| formula | symmetry | case | theory | calculated E<sub>g</sub> [eV] | lab value |
|---|---|---|---|---|---|
| ordered W<sub>0.75</sub>Mo<sub>0.25</sub>S<sub>0.5</sub>Se<sub>1.5</sub> | P3m1, No. 156 | - | PBE+D3(BJ) | 0.6 | - |
| macedonite (lead titanate) | - | +1.5% uniaxial strain along [110] | PBE | 1.6 | - |
| cubic perovskite lead zirconate | - | - | HSE06 | 3.5 | - |
| ordered Hf<sub>0.75</sub>Zr<sub>0.25</sub>S<sub>2</sub> | Amm2, No. 38 | - | PBE | 0.7 | - |
| Hg3ZnTe4 | Cmmm | - | HSE06 | 0.0 | - |
| SrCaPbTiO6 | I-4 | -2.25% biaxial strain in the (001) plane, other dimensions held | HSE06 | 3.4 | - |
| Cd2SSe | P3m1 | - | HSE06 | 1.5 | - |
| SiO<sub>2</sub> (silica) | P4<sub>2</sub>/mnm, No. 136 | on the lattice of GeO2 | PBE | 2.2 | unstrained SiO2 (phase not stated): band gap 8.8 eV |
| 4H-cadmium iodide | - | - | MS2 | 2.5 | band gap 3.2 eV (an indirect gap, at an unstated temperature, by optical absorption, on a single crystal) |
| zinc-blende AlP | F-43m | on the lattice of GaP | HSE06@PBE | 2.4 | unstrained AlP (zincblende, F-43m): band gap 2.45 eV (298 K, indirect) |
| GaBPAs | P3m1, No. 156 | -2.4% biaxial strain in the (0001) plane, other dimensions held | PBEsol | 0.0 | - |
| GeHfO<sub>4</sub> | P-6m2, No. 187 | - | HSE06+D3(BJ) | 6.1 | - |
| Sc3Y2Al3N8 | Cm | -1.6% biaxial strain in the (010) plane | PBE | 0.9 | - |
| spinel CdY<sub>2</sub>S<sub>4</sub> | - | at 1 GPa | PBE0@PBE | 2.8 | - |
| Li16Nb2N8O | R-3 | +1.6% biaxial strain in the (0001) plane, other dimensions held | HSE06@PBE | 4.5 | - |
| GeSb<sub>2</sub>Te<sub>4</sub> (GST124) | R-3m, No. 166 | +1% biaxial strain in the (10-10) plane | PBEsol | 0.0 | - |
| CrIn<sub>2</sub>O<sub>6</sub> | P-31m, No. 162 | -1.5% uniaxial strain along [0001] | PBE | 0.4 | - |
| CdPbSeTe | P3m1 | - | revPBE+D3(BJ) | 0.6 | - |
| MgBaTe<sub>4</sub> | P2<sub>1</sub>/c, No. 14 | on the lattice of CaMgTe4 | PBE0@PBE | 2.3 | - |
| PtHfS<sub>4</sub> | P2/m, No. 10 | -2.4% biaxial strain in the (100) plane | HSE06 | 1.3 | - |
| CdCa<sub>5</sub>O<sub>6</sub> | Cm, No. 8 | - | PBE0+D4 | 4.5 | - |
| HCdOBr | P63mc | - | HSE06@PBE | 2.7 | - |
| ordered Sc<sub>0.5</sub>Ga<sub>0.5</sub>N | P-4m2, No. 115 | - | GW (G₀W₀@PBEsol) | 3.0 | - |
| ordered Sn<sub>0.5</sub>Si<sub>0.5</sub>O<sub>2</sub> | Cmmm, No. 65 | +0.75% biaxial strain in the (001) plane | HSE06 | 3.6 | - |
| TaScCl<sub>8</sub> | P2, No. 3 | - | HSE06 | 3.2 | - |
| ordered InTa<sub>0.5</sub>Nb<sub>0.5</sub>P<sub>2</sub>Br<sub>2</sub> | - | isolated sheet | LDA | 0.4 | - |
| double perovskite AgRb<sub>2</sub>SbCl<sub>6</sub> | - | - | PBEsol | 1.1 | - |
| ordered Zr<sub>0.5</sub>Ti<sub>0.5</sub>Si<sub>0.75</sub>Ge<sub>0.25</sub> | Pm, No. 6 | +1.2% biaxial strain in the (100) plane | PW91 | 0.0 | - |
| marcasite-type RuAs2 | Pnnm | - | HSEsol | 1.1 | optical gap 0.8 eV (powder, 295 K, approximate, diffuse reflectance) |
| spinel ZnGa2O4 | Fd-3m | +3.6% uniaxial strain along [111], other dimensions held | HSE06@PBE | 3.9 | - |
| ScH<sub>2</sub>F | P4/mmm, No. 123 | - | PBEsol | 2.0 | - |
| Ga<sub>4</sub>Hg<sub>11</sub>P<sub>4</sub>Cl<sub>16</sub> | C2/m, No. 12 | +1% uniaxial strain along [001] | LDA | 2.1 | - |